DFT results

Within DFT-HSE06, the (101) facet of CaCu₄Zn₄ (space group I4/m) (film thickness 3.8 Å) (remark: doubtful) is found to have an electronic density of states near the Fermi level (within about 0.2 eV) of 0.163 states/eV per atom.

Within DFT-r2SCAN, RbCdBiBr5Cl (space group P1) is found to have a V/N of 37.7 Å³ per atom.

La₂FeCo₃As₂N₂ (space group Cm) was studied in DFT-PBEsol, where its total magnetic moment per atom equals 0.23 μB/atom.

The (101) facet of MoFe₂Pt₃ (space group P4/mmm) (film thickness 10.5 Å) was studied in EAM (force field), where its surface formation energy equals 2.52 J m⁻².

A 2D sheet of germanium monosulfide (GeS) (space group P3m1) (number of layers: 1) was studied in DFT (LDA) (remark: doubtful), where its conduction band minimum below the vacuum level equals 4.24 eV. As measured, GeS (Pnma) has an electron affinity of 4.11 eV (photoemission ionisation energy minus band gap).

Tl₂Hg₃Se₄ (space group C2/c) was studied in DFT-HSE06, where its computed largest gap near EF equals 1.919 eV and its computed HOMO-LUMO gap equals 1.919 eV. Measurements on Tl2Hg3Se4 (C2/c) find an optical gap of 1.57 eV (at an unstated temperature).

Within rVV10, Cr substituting for Pt (next to 5 Se and 1 Te) in Pt2Se3Te (space group C2/m) (1 in 12) is found to have an electronic density of states near the Fermi level (within about 0.4 eV) of 0.295 states/eV per atom, a spin polarization around the Fermi energy of 1.77 %, a total spin magnetic moment of the cell of 2.856 Bohr magnetons and a maximum local spin moment of 2.822 Bohr magnetons.

Within AM05, Pb substituting for Nb in LiNbO2 (space group P63/mmc) (1 in 8) (remark: doubtful: the moment doesn't fit the electron count, so bands are partly filled on this k-mesh) is found to have a total spin magnetic moment of the cell of 0.865 Bohr magnetons and a maximum local spin moment of 0.120 Bohr magnetons.